Q: What does optB86b-vdW give for Cs2HgCl4 (caesium tetrachloromercurate) in Pnma, orthorhombic?
A: The cell parameter a is 9.894 Å, the b lattice parameter is 7.459 Å and the c is 13.152 Å.
In the lab, it shows a = 9.773, b = 7.528, c = 13.373 Å (diffraction, on the paper's own axes).

Task: estimate the PBE0 result for Fe2Mo3O8 in P63mc, hexagonal (structure from r2SCAN with a Hubbard U correction).
Answer: computed Eg (direct) 2.77 eV
In the lab, Fe2Mo3O8 (P63mc) shows a band gap of 1.08 eV (300 K, ellipsometry).

Q: What does DD-RSH-CAM give for wurtzite aluminium nitride in P63mc, hexagonal (using the r²SCAN-relaxed structure)?
A: The computed Eg (direct) is 6.47 eV.
In the lab, AlN (P63mc) shows a band gap of 6.0 eV (direct).

Task: estimate the vdW-DF3-opt2 result for rock-salt CaTe in Fm-3m.
Answer: average volume per atom 31.6 Å^3/atom
In experiments on it, the volume is 31.93 Å³/atom (diffraction).

Task: estimate the HSEsol result for LaNiO2 in P4/mmm, tetragonal (remark: in its own antiferromagnetic order).
Answer: total magnetic moment per atom 0.00 μB per atom

Task: estimate the revTPSS result for α-dilanthanum trisulfide.
Answer: longitudinal sound velocity 4.96 km/s, transverse sound velocity 2.71 km/s and Debye temperature TD 308 K
In the lab, La2S3 (Pnma) shows a Debye temperature of 317 K (α).

Task: estimate the r²SCANh result for calcite-type vanadium(III) borate in R-3c, rhombohedral.
Answer: V spin magnetic moment ms 1.60 μ_B

Q: What does revPBE give for Nb4AlC3 MAX phase?
A: The E_form is -0.56 eV/atom.

Task: estimate the HSE06+D3 result for CdSiP2 in I-42d (remark: without LO-TO splitting).
Answer: ω_max(Γ) 515 1/cm

Q: What does r²SCAN give for L21 Pd2ZrSn?
A: The average volume per atom is 17.9 Å^3/atom.

Task: estimate the SCAN result for goslarite (ZnSO4·7H2O).
Answer: aggregate shear modulus 10.7 GPa, isotropic modulus of elasticity E 28.5 GPa, isotropic Poisson ratio ν 0.328, elastic modulus C11 34.9 GPa, elastic modulus C12 22.9 GPa and elastic modulus C13 23.3 GPa

Q: What does MS2 give for rock-salt argentous fluoride?
A: The cell parameter a is 4.917 Å.
In experiments on it, a = 4.92 Å (rocksalt, 298 K).

Q: What does HSE06 give for CsYZnSe3 in Cmcm?
A: The average volume per atom is 30.9 Å^3/atom.
Experimentally, it has a volume of 29.82 Å³/atom (153 K, diffraction).

Q: What does BLYP give for rock-salt lithium hydride?
A: The cell parameter a is 4.026 Å.
In the lab, LiH (Fm-3m) shows a = 4.075 Å (rock-salt).

Task: estimate the PBE0 result for cubic germanium(II) telluride in Fm-3m, cubic.
Answer: average volume per atom 26.4 Å^3/atom
Experiment gives it a volume of 26.81 Å³/atom (diffraction).

Q: What does PBE0 give for ThOSe (thorium oxide selenide) in P4/nmm, tetragonal?
A: The E_form is -3.16 eV/atom.

Q: What does RPBE give for α-hafnium metal?
A: The average volume per atom is 23.1 Å^3/atom.
When it is measured, the volume is 22.35 Å³/atom (diffraction).

Task: estimate the rev-vdW-DF2 result for antiperovskite tetrairon mononitride.
Answer: average volume per atom 10.7 Å^3/atom
Experimentally, Fe4N (P-43m) has a volume of 10.89 Å³/atom (diffraction).

Task: estimate the revPBE result for cubic boron antimonide.
Answer: E_form 0.36 eV/atom

Task: estimate the r²SCAN+D3 result for wolframite-type MgWO4 in P2/c.
Answer: bulk elastic modulus 154 GPa
Experimentally, it has a bulk modulus of 160 GPa (wolframite, powder, high-pressure x-ray diffraction).

Q: What does vdW-DF2 give for NdB4 (neodymium tetraboride) in P4/mbm, tetragonal?
A: The cell parameter a is 7.310 Å and the c is 4.183 Å.
In experiments on NdB4 (P4/mbm), a = 7.219, c = 4.102 Å (tetragonal).

Q: What does optB88-vdW give for chalcopyrite lithium indium ditelluride in I-42d, tetragonal?
A: The average volume per atom is 33.8 Å^3/atom.

Q: What does r²SCAN+D3 give for hcp Sc in P63/mmc?
A: The Sc spin magnetic moment ms is 0.45 μ_B.

Q: What does HSE06 give for cubic diindium trioxide?
A: The aggregate shear modulus is 66.8 GPa, the isotropic modulus of elasticity E is 177 GPa, the isotropic Poisson ratio ν is 0.328, the elastic modulus C11 is 260 GPa, the elastic modulus C12 is 127 GPa and the elastic modulus C13 is 127 GPa.
Measurements on In2O3 (phase not stated) find a Young's modulus of 160.03 GPa (film, 298 K, crystallised by plasma bombardment at -800 V bias, on glass, 30 nm indentation depth, nanoindentation).

Task: estimate the r²SCAN+D3 result for InI (indium monoiodide) in Cmcm, orthorhombic.
Answer: cell parameter a 4.845 Å, b lattice parameter 12.699 Å and c 4.732 Å
When it is measured, a = 4.75, b = 12.76, c = 4.91 Å (diffraction, on the paper's own axes).

Task: estimate the r²SCAN0 result for Ca2N (calcium subnitride) in R-3m, rhombohedral.
Answer: E_form -0.84 eV/atom

Task: estimate the r²SCAN+D3 result for CsCl-type LaMg.
Answer: average volume per atom 30.8 Å^3/atom
Experiment gives it a volume of 31.29 Å³/atom (diffraction).

Q: What does PBE give for CrOCl (chromium(III) oxide chloride) in Pmmn, orthorhombic?
A: The average volume per atom is 18.1 Å^3/atom.

Task: estimate the PBE result for zinc gallium oxide spinel (remark: without LO-TO splitting).
Answer: ω_max(Γ) 660 1/cm
In experiments on it, the highest zone-centre phonon is 714 cm⁻¹ (Raman).

Q: What does r²SCAN+D4 give for orthorhombic palladium disulfide in Pbca, orthorhombic?
A: The cell parameter a is 5.477 Å, the b lattice parameter is 5.560 Å and the c is 7.629 Å.
In experiments on it, a = 5.46, b = 5.541, c = 7.531 Å (powder, on the paper's own axes).

Task: estimate the optB86b-vdW result for auricupride (Cu3Au).
Answer: cell parameter a 3.751 Å
Experimentally, it has a = 3.743 Å (quoted from Okamoto et al.).

Q: What does r²SCAN give for spinel nickel(II) chromite in Fd-3m, cubic?
A: The aggregate shear modulus is 63.3 GPa, the isotropic modulus of elasticity E is 171 GPa and the isotropic Poisson ratio ν is 0.349.